With HSEsol, we obtain for Zr2S (P63/mmc, no. 194) ([0001] axis strained by +1.5%, remaining dimensions unchanged) (remark: without LO-TO splitting) a maximum zone-center phonon frequency (no LO-TO splitting) of 327 cm-1.

With rVV10, we obtain for GeBiTe2Se (C2, no. 5) a V/N of 33.1 Å3/atom.

Calculations on Au2ZnSnSe3S (Cm, no. 8) with DFT-HSE06 yield a formation enthalpy of -0.31 eV atom⁻¹.

With r2SCAN+D4, we obtain for Zn4SeS2Te (Cm, no. 8) a calculated band gap of 1.25 eV.

With DFT (LDA), we obtain for SrMg2P2 (P-3m1, no. 164) ([0001] axis strained by +2.4%, remaining dimensions unchanged) a calculated band gap of 1.35 eV.

With DFT-PBEsol, we obtain for ZnRuAs (P4/nmm, no. 129) a V/N of 15.6 Å3/atom.

Calculations on MoNi (Pmma, no. 51) (cell parameters taken from MoIr) with DFT-r2SCAN yield a N(E) within ~0.2 eV of EF of 0.996 states/eV per atom and a mean carrier speed at the Fermi energy of 2.921 10⁵ m/s.

With HSE12, we obtain for Zr4InAl (P-6m2) a compression modulus of 109 GPa.

With DFT-r2SCAN, we obtain for Sn5C4Ge (I-4, no. 82) a ρ of 6.543 g/cm^3, an average nearest-neighbour interatomic distance of 2.241 Å, a unit cell dimension a of 8.294 Å, a lattice parameter c of 5.270 Å and a mean distance between the Sn site and its first-shell neighbors of 2.221 Å.

With r2SCAN+D4, we obtain for Li2RaSiS4 (I-42m, no. 121) a static k value of 8.5.

Calculations on In4NP2As (P-4m2) with PET-OMat-S (machine-learned potential) (remark: without LO-TO splitting) yield a maximum zone-center phonon frequency (no LO-TO splitting) of 384 cm-1.

Calculations on PtNi5 (P4/mmm) with MACE-MPA-0 (machine-learned potential) yield a V/N of 11.9 Å3/atom.

With r2SCAN+D3(BJ)-ATM, we obtain for BaMg2CdGa (I4mm, no. 107) a formation enthalpy of -0.30 eV atom⁻¹.

Calculations on CrPtS2 (R-3m, no. 166) with DFT-PBEsol yield a single-crystal elastic constant C12 of 65.33 GPa, a single-crystal elastic constant C13 of 118.8 GPa, a single-crystal elastic constant C33 of 576.6 GPa, a single-crystal elastic constant C44 of 63.62 GPa, a largest atomic spin magnetic moment of 0.567 μB and a Hill-averaged Poisson ratio of 0.288.

With PET-OMat-S (machine-learned potential), we obtain for CaRu2P2 (I4/mmm, no. 139) a lowest zone-center optical phonon frequency (negative if imaginary) of 153.9 cm-1.

Measurements on GaSe (P63/mmc) find a volume of 24.13 Å³/atom (diffraction). With DFT-r2SCAN, we obtain for GaSe (Pnnm, no. 58) a V/N of 26.3 Å3/atom.